{"compound": "SnSiGe₂", "space_group": "P31m", "method": "DFT (PBEsol)", "formation energy [eV per atom]": 0.1}
{"compound": "wurtzite cadmium telluride", "space_group": "P6₃mc", "experiment": "CdTe (F-43m): formation enthalpy = -100 kJ/mol (metal solution calorimetry)", "method": "DFT (LDA)", "remark": "doubtful: it includes the strain energy of another functional's geometry", "formation energy [eV per atom]": -0.4}
{"compound": "WMoTe₄", "space_group": "Pmn2₁", "method": "PBE+D3(BJ)", "formation energy [eV per atom]": -0.2}
{"compound": "Bi₂Sb₄Te₉", "space_group": "C2/m", "system": "2D form, 1L", "method": "PET-OMat-S+D3(BJ) (machine-learned potential)", "formation energy [eV per atom]": -0.1}
{"compound": "Cd₄Mg₄Se₃Te₅", "space_group": "Pm", "method": "DFT (PBE)", "remark": "doubtful: it includes the strain energy of another functional's geometry", "formation energy [eV per atom]": -0.7}
{"compound": "Al₃In₃Ga₂P₆As₂", "space_group": "P1", "method": "PBE+D3", "remark": "doubtful: it includes the strain energy of another functional's geometry", "formation energy [eV per atom]": -0.4}
{"compound": "LaSi₂TaO₈", "space_group": "I-4m2", "method": "SevenNet-0+D3(BJ) (machine-learned potential)", "formation energy [eV per atom]": -2.9}
{"compound": "CuSn₄", "space_group": "Ccce", "method": "DFT (r2SCAN)", "formation energy [eV per atom]": 0.1}
{"compound": "Ni₃Cu₃Al₂", "space_group": "R-3m", "method": "r2SCAN+rVV10", "remark": "doubtful: it includes the strain energy of another functional's geometry", "formation energy [eV per atom]": -0.3}
{"compound": "rock-salt niobium carbide", "experiment": "formation enthalpy = -138.1 kJ/mol, or -0.7157 eV/atom (cubic, 298 K)", "method": "RPBE", "remark": "doubtful: it includes the strain energy of another functional's geometry", "formation energy [eV per atom]": -0.6}
{"compound": "Al₃InSb₄", "space_group": "P-43m", "method": "DFT (PBE)", "formation energy [eV per atom]": -0.1}
{"compound": "cesium telluride (Cs₂Te)", "space_group": "Pnma", "experiment": "formation enthalpy = -363 kJ/mol, or -1.254 eV per atom (at 298.15 K, by solution calorimetry)", "method": "PET-OMAD-S (machine-learned potential)", "formation energy [eV per atom]": -1.0}